First-principles data

When Ir$_{4}$TaGe (Cm) is calculated with r2SCAN, the volume is 15 Å3/atom. We ran r2SCAN on orthorhombic CsGaSb4 (cesium gallium antimonide) (Pnma) and found that its volume is 36 Å3/atom. When AlMn$_{2}$CuO$_{6}$ (Ibca) is calculated with r2SCAN+U, the volume is 10 Å3/atom. When Nb$_{2}$TeBr$_{3}$ (P-1) is calculated with r2SCAN+D4, the volume is 26 Å3/atom. We ran r2SCAN on In$_{3}$P$_{2}$O$_{8}$ (I-43d) and found that its volume is 13 Å3/atom. Measurements on it find a volume of 13.34 Å³/atom (293 K, diffraction). When ZnPt$_{8}$ (P-3m1) is calculated with r2SCAN, the volume is 15 Å3/atom. When Ba7Ca8Ni(O2)16 (P1) is calculated with PBE0, the volume is 15 Å3/atom. When beta-HfB$_{2}$O$_{5}$ is calculated with PBE0, the volume is 8 Å3/atom. We ran r2SCAN on Ni$_{15}$Hf$_{3}$Mg$_{3}$Si$_{7}$ (R3m) and found that its volume is 13 Å3/atom. We ran r2SCAN on HfSiO$_{4}$ (Cmcm) and found that its volume is 12 Å3/atom. When HfSiO4 (I41/amd) is measured, the volume is 10.73 Å³/atom (diffraction). When Sr5Bi2Te2 (R3) is calculated with r2SCAN+rVV10, the volume is 37 Å3/atom. When ZrMg$_{22}$Nd$_{6}$ (R3m) (spin polarization neglected) is calculated with r2SCAN, the volume is 26 Å3/atom. We ran r2SCAN+rVV10 on PdBa$_{2}$GeSi$_{2}$ (Pmm2) and found that its volume is 26 Å3/atom. We ran r2SCAN on WHf$_{15}$C$_{16}$ (Im-3m) and found that its volume is 12 Å3/atom. When Sr5Nb2O10 (C2221) is calculated with r2SCAN, the volume is 15 Å3/atom. When Ta$_{3}$TbO$_{9}$ (C2/m) is calculated with HSE06, the volume is 14 Å3/atom.